According to MACE-MPA-0 (machine-learned potential), indium arsenide (InAs) [I4/m] has an atomic volume of 24.2 Å^3/atom. As measured, InAs (F-43m) has a volume of 27.79 Å³/atom (diffraction). At the N12 level, BaLa₂Zn₃ [P4/mmm] shows an atomic volume of 28.0 Å^3/atom. At the PET-OMat-S (machine-learned potential) level, Ce2N2Se [P-3m1] (-2% biaxial strain in the (0001) plane) shows a strain energy of 10.07 meV per atom and a half-trace of the in-plane stress tensor (compression negative) of -4.408 GPa. At the HSE06 hybrid DFT level, Zr₅CN₄ [P-6m2] shows a DOS within ~0.2 eV of EF of 0.387 states/eV per atom. According to r2SCAN meta-GGA, K₂NaZnF₆ [I4/m] (remark: doubtful) has a Hill shear modulus of 22.91 GPa, an E_VRH of 59.64 GPa, a second-order elastic constant C11 of 79.27 GPa, a second-order elastic constant C12 of 40.91 GPa, a second-order elastic constant C13 of 30.24 GPa and a second-order elastic constant C33 of 90.26 GPa. According to GGA-PBEsol, CdInPS [R3m] (-1.2% uniaxial strain parallel to [0001]) has a computed band gap of 0.70 eV. According to r2SCAN meta-GGA, TaTiSi [Fmmm] has a bulk resistivity at room temperature of 28.5 μΩ cm. According to r2SCAN meta-GGA, WPt4 [I4/m] has an atomic volume of 15.2 Å^3/atom. According to HSE06 hybrid DFT, barium metatantalate (BaTa₂O₆) [C2/m] has an electron effective mass of 1.05 m₀. At the GGA-PBEsol level, Ca₂MgY [P4mm] shows a DOS within ~0.2 eV of EF of 1.424 states/eV per atom, an average vF of 1.876 10⁵ m/s, a Hill shear modulus of 13.27 GPa, an E_VRH of 33.92 GPa, a second-order elastic constant C11 of 38.68 GPa and a second-order elastic constant C12 of 15.86 GPa. According to DFT-LDA, sodium tellurate (Na₂TeO₄) [I4/mmm] has an E_f of -1.64 eV per atom. Measurements on Na2TeO4 (phase not stated) find a formation enthalpy of -313 kcal/mol (298 K). According to HSE06 hybrid DFT, Ti₂PtIrCu₂Al₂ [P-4m2] (remark: doubtful: the average over energy may be far from the value at the Fermi level itself, and can even change the other way) has a DOS within ~0.2 eV of EF of 0.503 states/eV per atom. At the GGA-PBEsol level, YAgS2 [P2/m] shows an atomic volume of 22.3 Å^3/atom. At the PET-MAD-S 1.6 (machine-learned potential) level, KInC₂O₆ [R-3] (biaxially strained by +1.6% in the (0001) plane) shows a strain energy of 2.348 meV per atom and a half-trace of the in-plane stress tensor (compression negative) of 1.779 GPa. According to r2SCAN meta-GGA, Pb₂HfO₄ [P4₂/mbc] (constrained to the Sn₂HfO₄ lattice) (remark: without LO-TO splitting) has an ω_max(Γ) of 664 cm-1. At the rev-vdW-DF2 level, Cu₂VS₄ [P-42m] shows an atomic volume of 20.7 Å^3/atom.